Computed values

| crystal | space group | functional | cell volume per atom [Å³/atom] | experimental value |
|---|---|---|---|---|
| B2CaO4-I | - | r2SCAN meta-GGA | 11.0 | volume 10.98 Å³/atom (diffraction) |
| K2Nb3SbO11 | C2/c | r2SCAN meta-GGA | 12.5 | - |
| TiTa3N6 | Cmcm | r2SCAN meta-GGA | 11.9 | - |
| monoclinic BiK3O4 | #13 | r2SCAN meta-GGA | 17.3 | BiK3O4 (P-1): volume 18.71 Å³/atom (diffraction) |